{"compound": "MoSSe", "space_group": "P3m1", "system": "two-dimensional structure, number of layers: 2", "method": "r2SCAN+rVV10", "calculated minimum direct band gap [eV]": 1.655}
{"compound": "BiIn2Ag3O6", "space_group": "C2/m", "method": "DFT (PBE)", "CBM effective mass [mₑ]": 0.89}
{"compound": "GeSi5", "space_group": "C2/m", "method": "DFT-LDA", "remark": "doubtful: it includes the strain energy of another functional's geometry", "E_f [eV per atom]": 0.01}
{"compound": "WNbO4(100)", "space_group": "Cmmm", "system": "film thickness 10.4 Å", "method": "DFT-LDA", "mean nearest-neighbour distance [Å]": 1.949, "film thickness (nucleus to nucleus) [Å]": 9.742, "min. internuclear distance [Å]": 1.842}
{"compound": "SnBiSbTe4", "space_group": "R3m", "system": "sheet, 2 layers", "method": "rev-vdW-DF2", "calculated energy gap [eV]": 0.45}
{"compound": "SnSi5C6", "space_group": "P3m1", "system": "point defect In_Sn, substitution level 1/4", "method": "r2SCAN meta-GGA", "remark": "doubtful: it includes the strain energy of another functional's geometry", "substitution energy E_sub [eV]": 0.52}
{"compound": "cubic double perovskite NbYBa2O6(110)", "system": "film thickness 12.0 Å", "method": "DFT (PBE)", "mean nearest-neighbour distance [Å]": 2.169, "film thickness (nucleus to nucleus) [Å]": 11.46, "min. internuclear distance [Å]": 1.840}
{"compound": "GeGa2Te4", "system": "neutral point defect V_Ga (site 1 of 2) in a sheet, 28-atom cell, μi = μi(pure element)", "method": "PET-OMAD-S (machine-learned potential)", "energy of formation [eV]": 1.26}
{"compound": "Al4GaInAs6", "space_group": "P2", "system": "point defect S_As (next to 4 Al), substitution level 1/12", "method": "PBE0", "remark": "doubtful", "total magnetization of the cell [μ_B]": 0.000, "maximum spin magnetic moment on a single atom [μ_B]": 0.000}
{"compound": "TiWO4", "space_group": "Pmn21", "method": "r2SCAN meta-GGA", "V/N [Å^3/atom]": 10.9}
{"compound": "In4TeSSe2", "space_group": "Cm", "method": "r2SCAN+D3(BJ)", "CBM effective mass [mₑ]": 0.11}
{"compound": "beta-MnO2(100)", "space_group": "P42/mnm", "system": "film thickness 11.1 Å", "method": "DFT (PBE)", "remark": "not the ground state", "net magnetic moment μ [μB/atom]": 1.00}
{"compound": "zinc blende GaP", "method": "PBEsol+D3", "V/N [Å^3/atom]": 20.1, "experimental value": "volume 20.24 Å³/atom (diffraction)"}
{"compound": "Bi2Te3", "space_group": "R-3m", "system": "sheet, 2 layers", "method": "vdW-DF-C09", "IP [eV]": 5.01, "experimental value": "Bi2Te3 (R-3m): ionisation energy 5.3 eV (photoemission threshold)"}
{"compound": "alpha-TiCl3", "space_group": "R-3", "method": "optB88-vdW", "V/N [Å^3/atom]": 22.6, "experimental value": "volume 24.04 Å³/atom (diffraction)"}
{"compound": "Sn5S7Se3", "space_group": "Cm", "system": "two-dimensional structure, number of layers: 2", "method": "optB88-vdW", "hole effective mass (harmonic mean over directions) [mₑ]": 0.416}